DFT results

formula & space group & system & functional & remark & result & expt. \\
\hline
CoNi2Si6 & P-3m1, #164 & - & DFT (PBEsol) & - & lattice constant a 3.765 Å; lattice constant c 9.329 Å; density 5.000 g/cm³; mean distance to the nearest neighbour 2.292 Å & - \\
Li2Si & R-3m, #166 & - & DFT (PBEsol) & - & volume 17 Å³ per atom & - \\
HfTiSi4 & Amm2, #38 & - & DFT (PBE) & - & longest distance from Si to its first shell of neighbours 2.803 Å & - \\
AgNiAsCl & R3m, #160 & under biaxial strain of +1.5% in the (0001) plane & vdW-DF-cx & - & volume 18 Å³ per atom & - \\
Bi2InSbS6 & - & two-dimensional crystal & r2SCAN+D3(BJ) & - & calculated smallest direct gap 1.610 eV & - \\
hexagonal close-packed cadmium & - & under biaxial strain of -2% in the (0001) plane & DFT (PBE) & doubtful & strain normal to the (0001) plane 1.347 % & - \\
Ge2ZrTiO6 & I4mm, #107 & - & revPBE & - & electron effective mass 0.45 electron masses & - \\
GaCu2Zn & P4/mmm, #123 & using the NiCu2Zn cell parameters & DFT (PBE) & - & lowest optical phonon at the zone centre (negative if imaginary) 145.9 cm⁻¹ & - \\
AuTeI & P2_1/c, #14 & under biaxial strain of +3% in the (010) plane & SevenNet-l3i5+D3(BJ) (machine-learned potential) & doubtful: it relaxed to a cell whose proportions differ from the given one's by over 8% & volume 30 Å³ per atom & unstrained AuTeI (P21/c): volume 32.36 Å³/atom (diffraction) \\
Pt3NiGe2Si2 & Pm, #6 & -1.2% [001] uniaxial strain & vdW-DF-cx & - & density of states within about 0.4 eV of the Fermi level 0.282 states/eV per atom & - \\
hcp titanium & - & - & GFN1-xTB (tight binding) & - & bulk modulus 153 GPa & bulk modulus 105.1 GPa (α (hcp)) \\
HgMgS2 & P3m1, #156 & +2% [0001] uniaxial strain & DFT (PBE) & - & mean transverse strain -0.579 % & - \\